Simulation summary

In the lab, TiTe2 (P-3m1) shows a volume of 26.76 Å³/atom (diffraction).
Q: What does PET-OMat-S (machine-learned potential) give for TiTe₂ (titanium ditelluride) (space group Fdd2, orthorhombic)?
A: The volume is 29.7 Å³/atom.